Computed values

SCAN predicts that LiZrIrSn in F-43m, no. 216 has a calculated band gap of 1.77 eV.
CHGNet 0.3.0 (machine-learned potential) gives Fe8Pt6CoPd in P-1, no. 2 (pressure: 10 GPa) a volume of 12.4 Å³ per atom.
LAK gives Cd8SeTe7 in Pmm2, no. 25 (remark: doubtful: it includes the strain energy of another functional's geometry) an energy of formation of -0.63 eV per atom.
HSE06 predicts that CdZrSi2O7 in C2, no. 5 has a calculated band gap of 5.47 eV.
MACE-MPA-0 (machine-learned potential) gives Sc2HfPd in P4/mmm, no. 123 an energy of formation of -0.42 eV per atom.
LDA predicts that NaAs3O4Br2 in Amm2 has a mean electron mass of 0.37 electron masses.
EAM (force field) predicts that Ni3Cu7 in C2/m, no. 12 (+3% (010) biaxial strain) has an energy relative to the unstrained cell of 7.702 meV/atom and a mean in-plane stress, positive in tension of 3.138 GPa.
r2SCAN gives BaAl2ZrO6 in R32, no. 155 a volume of 10.8 Å³ per atom.
r2SCAN predicts that Eu3SnZnTe5 in R3m, no. 160 (pressure: 0.5 GPa) has a density of states within about 0.2 eV of the Fermi level of 0.871 states/eV per atom, a spin polarisation near the Fermi level of 96.05 % and a largest spin moment on one atom of 6.931 μB.
r2SCAN+rVV10 predicts that NiGeTe2 in P4/nmm has a volume of 25.1 Å³ per atom.
rVV10 predicts that C30H18 in C2/c, no. 15 (pressure: 8 GPa) has a volume of 7.9 Å³ per atom. In experiments on C30H18 (C2/c) at ambient pressure, the volume is 10.65 Å³/atom (296 K, diffraction).
GFN1-xTB (tight binding) predicts that WMo3S6Se2 in Imm2, no. 44 (remark: doubtful: it relaxed to a cell whose proportions differ from the given one's by over 8%; without LO-TO splitting) has a top optical phonon of 403 cm⁻¹.
PBEsol predicts that BiNi2GaO6 in R3, no. 146 (-2.4% (11-20) biaxial strain) has a density of states within about 0.2 eV of the Fermi level of 0.351 states/eV per atom, a spin polarisation near the Fermi level of -24.41 %, a largest spin moment on one atom of 1.061 μB, an energy relative to the unstrained cell of 9.010 meV/atom and a mean in-plane stress, positive in tension of -5.808 GPa.
PBEsol predicts that GaY3N4 in C2/m, no. 12 has a volume of 13.3 Å³ per atom.
r2SCAN+SOC gives La3AuN3 in P4/mmm, no. 123 (uniaxial strain ε = +0.75% along [100]) a volume of 18.5 Å³ per atom.
PBEsol predicts that La2YIn3S6 in C2/m (+1.5% biaxial strain in the (010) plane) has a mean electron mass of 0.78 electron masses.
EV93 gives YTi2Co3 in P4/mmm (on the lattice of YHf2Co3) a spin polarisation near the Fermi level of 20.26 % and a largest spin moment on one atom of 1.092 μB.
PBEsol predicts that Sc3Hf3MnTeSe in P-6, no. 174 (alternating spin-up and spin-down (10-10) planes) has a net moment of 0.00 μB per atom.
r2SCAN gives Ag3Mn3VS8 in R-3m, no. 166 (+1.5% (0001) biaxial strain) a net moment of 0.87 μB per atom.
PBEsol gives Zn2In2N2SO in Pm, no. 6 a volume of 15.6 Å³ per atom.
PBEsol gives ScGa3Al2N6 in C222, no. 21 a bulk modulus of 183 GPa.
r2SCAN predicts that La2GaNiO6 in R-3 has a volume of 11.6 Å³ per atom.
LDA predicts that Nb3S4Se2 in P3m1 (remark: doubtful: it includes the strain energy of another functional's geometry) has an energy of formation of -1.11 eV per atom.
PBEsol predicts that CaFe2Si2 in I4/mmm, no. 139 (uniaxial strain ε = -3% along [001]) has a volume of 14.8 Å³ per atom.
SCAN gives Ti2Cr in I4/mmm, no. 139 a density of states within about 0.2 eV of the Fermi level of 1.549 states/eV per atom and a mean Fermi velocity of 2.553 10⁵ m/s.
MACE-MPA-0 (machine-learned potential) predicts that YNbNi2Sn2 in R3m, no. 160 has an elastic constant C44 of 61.57 GPa, a Poisson's ratio (Hill average) of 0.280, a longitudinal speed of sound in a polycrystal of 5.126 km/s, a transverse speed of sound in a polycrystal of 2.835 km/s and an elastic Debye temperature of 347.7 K.
PBEsol gives Mn4Co5 in I4/mmm, no. 139 (uniaxial strain ε = +1.2% along [100]) a volume of 11.0 Å³ per atom.
PBEsol predicts that FeSbSe in P2_1/c, no. 14 (ε_biax = +2.4% in the (001) plane, all other strains zero) has an energy relative to the unstrained cell of 19.38 meV/atom and a mean in-plane stress, positive in tension of 7.039 GPa.
SOGGA gives CsAlSe2 in C2/c, no. 15 a transverse speed of sound in a polycrystal of 1.373 km/s and an elastic Debye temperature of 142.2 K.
v2-sregTM gives Ba3SrNi2As2O12 in P-4m2, no. 115 a density of states within about 0.4 eV of the Fermi level of 0.410 states/eV per atom.
rMS-RPBEl predicts that Mg4Au3Ge in R-3m, no. 166 has an energy of formation of -0.51 eV per atom.
r2SCAN gives HfZrPt2AlBi in I-4, no. 82 (uniaxial strain ε = -1% along [001]) a volume of 21.2 Å³ per atom.